cubic Cu$_{2}$O (Pn$\bar{3}$m)
functional: MS2
orientationally averaged effective hole mass (harmonic average): 0.319 m0
expt.: hole mass 0.575 m_e (cuprite, time-resolved cyclotron resonance)

Ba3MgS4 (Pm-3m)
functional: PBE
orientationally averaged effective hole mass (harmonic average): 0.485 m0
G$_{Hill}$: 25.61 GPa
Young's modulus (Voigt–Reuss–Hill average): 64.47 GPa
highest phonon frequency at q = 0 for the cell used in the calculation: 208.9 1/cm
ν$_{H}$: 0.259
aggregate compressional wave velocity V$_{P}$: 4.529 km/s

cristobalite-type BAsO$_{4}$, P = 9 GPa
functional: PBEsol
orientationally averaged effective hole mass (harmonic average): 2.627 m0
G$_{Hill}$: 44.14 GPa
Young's modulus (Voigt–Reuss–Hill average): 112.9 GPa
stiffness matrix element C11: 143.2 GPa
stiffness matrix element C12: 16.09 GPa

wurtzite ZnO (P6$_{3}$mc), (0001) in-plane biaxial strain of +1%
functional: PBE
orientationally averaged effective hole mass (harmonic average): 0.391 m0
strain energy: 1.567 meV atom⁻¹
mean in-plane stress σ$_{∥}$ (positive = tensile): 2.128 GPa
expt.: unstrained ZnO (wurtzite, P63mc): hole mass 0.59 m_e (single value)

c-BN, -3% (110) biaxial strain, out-of-plane dimension fixed
functional: PBEsol
orientationally averaged effective hole mass (harmonic average): 0.520 m0
strain energy: 37.72 meV atom⁻¹
mean in-plane stress σ$_{∥}$ (positive = tensile): -35.91 GPa

tetragonal AlB$_{2}$P$_{2}$As (I$\bar{4}$m2)
functional: WC
orientationally averaged effective hole mass (harmonic average): 0.282 m0
G$_{Hill}$: 88.24 GPa
Young's modulus (Voigt–Reuss–Hill average): 214.1 GPa
stiffness matrix element C11: 254.6 GPa
stiffness matrix element C12: 32.07 GPa

alpha-GeTe (R3m), +1.6% biaxial strain in the (0001) plane, other dimensions held
functional: PBEsol
remark: doubtful
orientationally averaged effective hole mass (harmonic average): 0.161 m0
expt.: GeTe (R3m): hole mass 0.3 m_e (2e+20 carriers per cm³, density-of-states)

rhombohedral ZrGeC$_{2}$ (R3m)
functional: LDA
remark: doubtful
orientationally averaged effective hole mass (harmonic average): 0.679 m0

wurtzite AlN (P6$_{3}$mc), (0001) in-plane biaxial strain of +3%
functional: PBE
orientationally averaged effective hole mass (harmonic average): 0.627 m0
strain energy: 24.63 meV atom⁻¹
mean in-plane stress σ$_{∥}$ (positive = tensile): 11.85 GPa

hexagonal Li$_{3}$As (P6$_{3}$/mmc)
functional: PBE+D3(BJ)
orientationally averaged effective hole mass (harmonic average): 0.507 m0

tetragonal MgGa$_{2}$GeN$_{4}$ (I$\bar{4}$)
functional: r2SCAN
orientationally averaged effective hole mass (harmonic average): 0.526 m0

wurtzite BeO
functional: PBEsol
orientationally averaged effective hole mass (harmonic average): 1.027 m0
G$_{Hill}$: 154.1 GPa
Young's modulus (Voigt–Reuss–Hill average): 373.8 GPa
stiffness matrix element C11: 435.8 GPa
stiffness matrix element C12: 125.5 GPa
expt.: shear modulus 143 GPa (ceramic, not fully dense, 2.84 g/cm3, ultrasonic velocity), Young's modulus 345 GPa (ceramic, 99.5% pure), C11 470 GPa (bromellite, 298 K), C12 126.5 GPa (bromellite, single crystal)

cubic perovskite CsCaF$_{3}$
functional: optB88-vdW
remark: doubtful
orientationally averaged effective hole mass (harmonic average): 3.611 m0

3C-SiC (F$\bar{4}$3m)
functional: LDA
orientationally averaged effective hole mass (harmonic average): 0.505 m0
expt.: hole mass 0.45 m_e (3C)

rhombohedral NaLiCo$_{2}$O$_{4}$ (R$\bar{3}$m), m/n superlattice, m = 1, n = 1
functional: PBEsol+U
orientationally averaged effective hole mass (harmonic average): 3.258 m0

rock-salt BaS (Fm$\bar{3}$m), (111) in-plane biaxial strain of +0.75%
functional: PBE
orientationally averaged effective hole mass (harmonic average): 0.538 m0
strain energy: 0.862 meV atom⁻¹
mean in-plane stress σ$_{∥}$ (positive = tensile): 0.536 GPa

rock-salt SrSe (Fm$\bar{3}$m), -1.6% uniaxial strain parallel to [110]
functional: r2SCAN+D3(BJ)
orientationally averaged effective hole mass (harmonic average): 0.464 m0
strain energy: 1.873 meV atom⁻¹
uniaxial stress (tension positive): -1.087 GPa

hexagonal RbO (P6$_{3}$/mmc)
functional: PBEsol
remark: doubtful
orientationally averaged effective hole mass (harmonic average): 2.128 m0

orthorhombic BaCl$_{2}$
functional: SCAN
remark: doubtful
orientationally averaged effective hole mass (harmonic average): 1.356 m0

monoclinic BaSrNBr (P2/m)
functional: PBEsol
remark: doubtful
orientationally averaged effective hole mass (harmonic average): 1.489 m0

antifluorite Rb$_{2}$Te
functional: PBE
remark: doubtful
orientationally averaged effective hole mass (harmonic average): 2.399 m0

tetragonal rutile SnO$_{2}$, (001) in-plane biaxial strain of -2.4%
functional: PBE+rVV10L
orientationally averaged effective hole mass (harmonic average): 1.358 m0

cubic KTaO$_{3}$ (Pm$\bar{3}$m)
functional: LDA
remark: doubtful
orientationally averaged effective hole mass (harmonic average): 1.400 m0

antifluorite Rb$_{2}$Se (Fm$\bar{3}$m), (001) in-plane biaxial strain of +2.4%
functional: PBE
remark: doubtful
orientationally averaged effective hole mass (harmonic average): 2.592 m0

cubic ordered Ga$_{0.25}$Al$_{0.75}$As (P$\bar{4}$3m), keeping the InAl$_{3}$As$_{4}$ lattice
functional: PBEsol
orientationally averaged effective hole mass (harmonic average): 0.165 m0

monoclinic YTaS$_{4}$ (P2/c)
functional: PBEsol
orientationally averaged effective hole mass (harmonic average): 0.414 m0
G$_{Hill}$: 29.70 GPa
Young's modulus (Voigt–Reuss–Hill average): 79.38 GPa
ν$_{H}$: 0.336
aggregate compressional wave velocity V$_{P}$: 4.798 km/s

alpha-Zr$_{2}$N$_{2}$S, (0001) in-plane biaxial strain of +2%
functional: WC
orientationally averaged effective hole mass (harmonic average): 0.433 m0

Mg2SiO4 (Fd-3m), +2.4% uniaxial strain along [001]
functional: revPBE+D3(BJ)
remark: doubtful
orientationally averaged effective hole mass (harmonic average): 4.537 m0

cubic SrF$_{2}$, (110) in-plane biaxial strain of -0.75%
functional: r2SCAN
remark: doubtful
orientationally averaged effective hole mass (harmonic average): 2.203 m0

zinc-blende Si$_{0.5}$Ge$_{0.5}$, (001) in-plane biaxial strain of +0.5%
functional: BLYP
orientationally averaged effective hole mass (harmonic average): 0.083 m0
strain energy: 0.416 meV atom⁻¹
mean in-plane stress σ$_{∥}$ (positive = tensile): 0.649 GPa

wurtzite AlSb (P6$_{3}$mc)
functional: PBE
orientationally averaged effective hole mass (harmonic average): 0.195 m0
expt.: AlSb (zincblende, F-43m): hole mass 0.4 m_e (300 K)

cubic ordered Rb$_{0.25}$K$_{0.75}$H (Pm$\bar{3}$m)
functional: PBEsol
orientationally averaged effective hole mass (harmonic average): 0.952 m0
G$_{Hill}$: 10.50 GPa
Young's modulus (Voigt–Reuss–Hill average): 25.25 GPa
highest phonon frequency at q = 0 for the cell used in the calculation: 657.0 1/cm
formation energy referenced to the Fm$\bar{3}$m phases of KH and RbH: 6.545 meV atom⁻¹
ν$_{H}$: 0.203